According to rev-vdW-DF2, gallium mononitride (Fmm2, No. 42) has a volume of 13.8 Å³/atom. As measured, GaN (P63mc) has a volume of 11.52 Å³/atom (diffraction).
According to PBEsol, Fe3Co2Pd (P4/mmm, No. 123) has a net magnetic moment of 2.02 μB/atom.
At the LDA level, orthorhombic TiPd martensite (+4.5% [010] uniaxial strain) shows a lowest optical phonon at the zone centre (negative if imaginary) of 83.14 cm⁻¹.
According to PBEsol, WNi2Al (Fm-3m, No. 225) (at 12 GPa) has a lowest optical phonon at the zone centre (negative if imaginary) of 177.1 cm⁻¹.
According to PBE, W5Co3Pt2 (P4/mmm, No. 123) ([001]–[100] shear strain: +1.5%) has a mean distance to the nearest neighbour of 2.634 Å, a shortest distance from Co to its first shell of neighbours of 2.590 Å and a longest distance from Co to its first shell of neighbours of 2.699 Å.
At the PBEsol level, Cd3F2Br4 (I4/mmm, No. 139) (ε_biax = +1.6% in the (001) plane) shows a mean electronic relative permittivity of 3.350.
According to HSE06, InAlAsSb (P3m1) (-0.75% biaxial strain in the (10-10) plane) has a calculated smallest direct gap of 0.689 eV.
At the SevenNet-l3i5 (machine-learned potential) level, FeBiCl (Pmn2_1, No. 31) shows a volume of 21.7 Å³/atom.
At the vdW-DF-cx level, Sc2H3Br3 (R32, No. 155) (remark: without LO-TO splitting) shows a highest zone-center phonon frequency of 1484 cm-1.
At the r2SCAN+SOC level, Mg2Si (Fm-3m) shows a volume of 21.1 Å³/atom. In experiments on Mg2Si (Fm-3m), the volume is 21.34 Å³/atom (diffraction).
According to PBE, HfSi (Cmmm) (on the lattice of TiSi) has a lowest optical phonon at the zone centre (negative if imaginary) of 166.7 cm⁻¹.
According to PET-MAD-S 1.6+D3(BJ) (machine-learned potential), a sheet of ZrSSe has a formation energy of -1.65 eV/atom.
At the PBE level, ordered In0.5Ga0.5Te (I222, No. 23) (ε_biax = +2% in the (010) plane, all other strains zero) shows an energy relative to the unstrained cell of 3.487 meV/atom and a mean in-plane stress, positive in tension of 0.984 GPa.
At the HSE06 level, ordered Ga0.25Al0.75P0.75As0.25 (Pmm2, No. 25) (in the InAl3P3As lattice) shows a calculated band gap of 2.24 eV.
According to PBE, ordered Zr0.25Hf0.75O2 (P-4m2, No. 115) has a density of 7.319 g/cm³, a mean distance to the nearest neighbour of 2.070 Å, a lattice constant a of 4.010 Å, a lattice constant c of 10.65 Å and a mean distance from the Hf site to its 6 nearest neighbours of 2.092 Å.
At the GW (G₀W₀@PBE) level, B4 magnesium monoxide shows a calculated smallest direct gap of 5.561 eV. As measured, MgO (magnesia, Fm-3m) has a band gap of 7.8 eV.
According to optB86b-vdW, Ca2ZnO3 (P-6m2, No. 187) has a calculated band gap of 1.46 eV.
According to SCAN, MnZn3 (Pm-3m) (remark: not the ground state) has a density of states within about 0.2 eV of the Fermi level of 0.464 states/eV per atom, a mean Fermi velocity of 6.564 10⁵ m/s, a spin polarisation near the Fermi level of -40.33 % and a largest spin moment on one atom of 3.349 μB. As measured, MnZn3 (α) has an ordered moment of 2.5 μB (for Mn, neutron diffraction).
According to GLLB-SC, cubic lead(II) zirconate (Pm-3m, No. 221) has a hole mass (harmonic mean over directions) of 0.611 m_e.
At the rev-vdW-DF2 level, W3NbS7Se (P3m1, No. 156) shows a formation energy of -0.97 eV/atom.
At the r2SCAN+rVV10 level, PtSnWSe6 (P3m1, No. 156) (at 2 GPa) (remark: doubtful) shows a density of states within about 0.2 eV of the Fermi level of 0.167 states/eV per atom.
According to GW (G₀W₀@PBE), AlGaN2 (P3m1) (-2% biaxial strain in the (11-20) plane) has a calculated smallest direct gap of 4.484 eV.
At the PBEsol+D3(BJ) level, CdHgTe2 (Pmc21) (remark: doubtful: it includes the strain energy of another functional's geometry) shows a formation energy of -0.15 eV/atom.
At the LDA level, hexagonal tungstia (P6/mmm, No. 191) (at 1.5 GPa) shows a mean electron effective mass of 0.24 m_e. In the lab, WO3 (P21/c) at ambient pressure shows an electron mass of 0.9 m_e (298 K, approximate value).
At the optB88-vdW level, SnMoTe4 (P2/m, No. 10) shows a density of states within about 0.2 eV of the Fermi level of 0.672 states/eV per atom.
According to PBEsol, Ga2AlP3 (I-4m2, No. 119) has a formation energy of -0.46 eV/atom.
At the PBE level, ordered In0.5Al0.5Sb0.25As0.75 (R3m, No. 160) shows a calculated band gap of 0.28 eV.
According to rev-vdW-DF2, CuSnO2 (P4mm, No. 99) (at 2 GPa) has a density of states within about 0.2 eV of the Fermi level of 0.452 states/eV per atom and a mean Fermi velocity of 3.355 10⁵ m/s.
According to PBE, cubic dimagnesium stannide (at 1 GPa) has a density of states within about 0.2 eV of the Fermi level of 0.083 states/eV per atom.
According to PET-OMAD-S (machine-learned potential), Sr5Al9 (R-3m, No. 166) (ε_biax = +1% in the (0001) plane) has an energy relative to the unstrained cell of 1.362 meV/atom and a mean in-plane stress, positive in tension of 0.933 GPa.
At the LDA level, monoclinic lanthanum orthotantalate (P2_1/c, No. 14) (-0.5% [010] uniaxial strain) shows a volume of 13.1 Å³/atom. In the lab, unstrained LaTaO4 (P21/c) shows a volume of 13.59 Å³/atom (diffraction).
According to PBEsol, Sr2HfNbO6 (P4/mmm, No. 123) has a density of states within about 0.2 eV of the Fermi level of 0.226 states/eV per atom.